W2S3Te in P2/m by r²SCAN+D3(BJ) => mean atomic volume 20 Å³/atom
WPt5 in Cmmm, #65, neutral Pt vacancy defect (site 2 of 3), 36-atom cell, Pt-rich by HSE06 (remark: doubtful: it includes the strain energy of another functional's geometry) => formation energy E_f 1.4 eV
ZrCu2Ga in Fm-3m, (110) surface, 4.3 Å film by SevenNet-0 (machine-learned potential) => E_surf 1.4 J/m^2
Ag2HgSnSe2Te2 in C2, Cd substituting for Ag, 1 in 8 by PBEsol => substitution energy E_sub -0.5 eV
Ba6SSe5 in C2/m, #12, Cl atom occupying a Se lattice site (site 2 of 3), 1 in 20 by r²SCAN => calculated maximum gap around the Fermi energy 2.426 eV, calculated energy separation between the highest filled and lowest empty states 0.000 eV
Pt2SnSb3 in Pm, #6, Pb atom occupying a Sb lattice site (site 3 of 3), 8.33% Pb by r²SCAN => unit-cell parameter a 5.416 Å, b 3.966 Å, c lattice constant 6.650 Å, average distance from the dopant site to its 4 nearest neighbors 2.813 Å, volume change per atom 0.593 %
RbAuZnS2 in Cmme, #67, neutral Zn-on-Au antisite defect, 30-atom cell, from the pure elements by LDA (remark: doubtful: it includes the strain energy of another functional's geometry) => formation energy E_f 0.9 eV
PbAt2 in R-3m, #166, 2D sheet, 1 layer by HSE06 => calculated lowest direct bandgap 3.056 eV
MgScZr2, (110) slab, about 9 Å thick by v2-sregTM => electron work function 3.7 eV
Rb2PdAgF6 in I4/mmm, #139, neutral F vacancy defect (site 1 of 2), 30-atom cell by SG4 => mean density of states in a window of roughly ±0.4 eV centred on EF 0.231 states/eV per atom
Ti3PtSe6 in R-3, #148, neutral Se vacancy defect, 30-atom cell by r²SCAN => average displacement of first-nearest-neighbor atoms away from the defect site 0.170 Å, maximum displacement of a host atom from its unrelaxed position 0.435 Å
Ni2InGa2, (10-10) slab, about 11 Å thick (on the ordered crystal's own axes), with Pb for the outermost Ga by HSE06 => electron work function 4.2 eV
BaMg2AuZn(100) surface in I4mm, #107, 9.0 Å film by PBEsol => mean density of states in a window of roughly ±0.2 eV centred on EF 0.612 states/eV per atom
CsMgP in P4/nmm, #129 by HSE06 => directionally averaged hole effective mass (harmonic mean) 0.824 m_e
RhPd2Cu5 in Fmmm, #69, Zn atom occupying a Rh lattice site, 1 in 4 by r²SCAN => unit-cell parameter a 5.431 Å, b 5.426 Å, c lattice constant 13.78 Å, average distance from the dopant site to its 12 nearest neighbors 2.582 Å, volume change per atom -0.334 %
Ta3V3Rh2 in R32, #155 by PBEsol => calculated energy band gap 0.0 eV
InPd4Sb3(100) surface in Imm2, #44, 8.1 Å film by HSE06 => calculated energy band gap 0.0 eV
In5PAs3Sb in C2, #5, S atom occupying an As lattice site (site 2 of 3), 1 in 9 by PBEsol => substitution energy E_sub -0.1 eV
copper(II) tantalate (CuTa2O6) in P-1, #2, (100)-oriented surface, 14.6 Å film by HSE06 (remark: not the ground state) => E_vac − E_VBM 7.3 eV
LuCrO4 in I41/amd, #141 by r²SCAN => unit-cell parameter a 7.001 Å, c lattice constant 6.170 Å, calculated density 6.390 g cm⁻³, average nearest-neighbor distance ⟨dNN⟩ 1.784 Å, minimum interatomic distance 1.692 Å; vs experiment: a = 7.027, c = 6.2 Å (diffraction)
Rb4Hg2O in C2/m, (110) surface, 4.1 Å film by r²SCAN => average nearest-neighbor distance ⟨dNN⟩ 2.697 Å, separation of the film's two opposite outermost atomic planes 2.586 Å, minimum interatomic distance 2.589 Å
HfTiMo2N2 in Pm, #6, neutral Hf-on-Ti antisite defect, 24-atom cell by HSE06 => mean density of states in a window of roughly ±0.4 eV centred on EF 0.333 states/eV per atom
IrSb(11-20) surface in P63/mmc, #194, 6.0 Å film by optPBE-vdW => electron work function 5.0 eV
CaMgPt2Al, (100) slab, about 10 Å thick, with Ga for the outermost Al by PBEsol (remark: doubtful) => mean density of states in a window of roughly ±0.2 eV centred on EF 0.399 states/eV per atom